Calculated properties

formula  symmetry  case  method  remark  calculated bandgap [eV]  expt.
Zr2PbN  P63/mmc, No. 194  -  HSE06  -  0.00  -
SrTi5O11  P21/c, No. 14  -  evGW0  -  4.86  -
Cs3KEu4Mo8O32  P1, No. 1  -  HSE06  -  3.18  -
Mg4Mo2O9  P-3c1, No. 165  non-spin-polarized  HSE06  -  1.46  -
PdSeS  P212121, No. 19  -  HSE06  -  0.83  PdSeS (alloy, Pbca): band gap 0.65 eV
BaSb2B2O7  R32, No. 155  -  r2SCAN+rVV10  -  2.87  -
Zr2RuGa3  P63/mmc  -  r2SCAN+rVV10  -  0.00  -
BaSr5Nb36O96  C2, No. 5  -  HSE06  -  3.37  -
C4H10N2S  P21/c  -  HSE06  -  5.04  -
Ga2SeS  R3m, No. 160  -  G0W0 with spin-orbit coupling  -  2.55  -
MnV2O5  Cmcm, No. 63  -  HSE06  -  3.49  -
Ca2Ga2S5  P-3m1, No. 164  -  r2SCAN+rVV10  -  1.16  -
zinc-blende InP  F-43m  -  HSE06+D3  -  1.59  band gap 1.41 eV
tetragonal strontium stannate  I4/mcm, No. 140  -  HSE06  -  3.54  SrSnO3 (Pnma): band gap 3.88 eV (powder, optical absorption edge)
InAl7Ge8O28  P1, No. 1  -  HSE06  -  5.27  -
KGdZnTe3  Cmcm, No. 63  -  HSE06  -  2.15  -
Ni5Be3  Cmmm, No. 65  -  r2SCAN  -  0.00  -
GaGeTe  R-3m  -  HSE06+D3  -  0.68  -
BiSc7In24S48  R3  -  r2SCANh  -  2.03  -
open-framework Si (Si24)  Cmcm  start: r²SCAN  GW (G0W0@r2SCAN)  -  1.16  band gap 1.3 eV (open-framework Si24, quasidirect)
Sn6SiO8  P63mc  -  HSEsol  -  2.39  -
K2(NO2)(NO3)  P1  -  r2SCAN+rVV10  -  2.82  -
Sc3CdO  Pm-3m, No. 221  -  r2SCAN+rVV10  -  0.00  -
In15AlSb16  Cm, No. 8  -  r2SCANh  -  0.63  -
Pr3BiO4Br4  P4mm, No. 99  -  HSE06  4f levels left out  4.39  -
barium disulfide  C2/c, No. 15  -  an optimally tuned hybrid with spin-orbit coupling  -  3.75  BaS2 (C2/c): band gap 2.72 eV (nanostructure, diffuse reflectance)
B16Se15S  Cm, No. 8  -  HSE06  -  2.72  -
Na2Nb4O11  Cc, No. 9  -  an optimally tuned hybrid with spin-orbit coupling  -  4.62  Na2Nb4O11 (C2/c): band gap 3.6 eV (powder)
LiBiSi2O6  C2/c  -  HSE06  -  4.67  -
Mg2HgTe3  Cc  -  evGW0  -  2.64  -
Tl2Te3O7  P-1, No. 2  -  r2SCAN  -  3.09  -
Ga2BiP  I-42d  -  HSE06+D3  -  0.80  -